Compound & Space group & System & Theory & Result & experiment \\
\hline
tetragonal Ca$_{3}$Zr$_{2}$O$_{7}$ (calcium zirconium oxide) & I4/mmm, tetragonal & - & GGA-PBE & reciprocal of the direction-averaged inverse hole effective mass 1.394 m₀ & - \\
cubic Ba$_{2}$HfZrO$_{6}$ (barium hafnium zirconium oxide) & Fm$\bar{3}$m, cubic & ε$_{biax}$ = +1% in the (001) plane & GGA-PBEsol & strain energy per atom 3.078 meV atom⁻¹; mean in-plane stress σ$_{∥}$ (positive = tensile) 3.560 GPa & - \\
B1 ErSb & - & - & GGA-PBE & atomic volume 30 Å^3/atom & volume = 28.46 Å³/atom (diffraction) \\
trigonal C$_{3}$Ge$_{5}$ & P3m1, trigonal & pressurized to 12 GPa & GGA-PBEsol & D(E) averaged from about 0.2 eV below to about 0.2 eV above E$_{F}$ 0.264 states/eV per atom & - \\
monoclinic C$_{2}$GeSi$_{4}$Sn & Pm, monoclinic & +4.5% biaxial (100) strain at constant perpendicular cell length & GGA-PBEsol & D(E) averaged from about 0.2 eV below to about 0.2 eV above E$_{F}$ 0.249 states/eV per atom & - \\
hexagonal ordered W$_{0.5}$Mo$_{0.5}$S$_{2}$ & P$\bar{6}$m2, hexagonal & ε$_{biax}$ = +1.2% in the (0001) plane & r²SCAN & electron effective mass m* 0.65 m₀ & - \\
hexagonal BN & P$\bar{6}$m2, hexagonal & - & MACE-MPA-0 (machine-learned potential) & E$_{form}$ 1.2 eV atom⁻¹ & BN (phase not stated): formation enthalpy = -254.4 kJ/mol (298 K) \\
AgCuO & Cmme & -1% uniaxial strain along [001] & GGA-PBEsol & atomic volume 15 Å^3/atom & - \\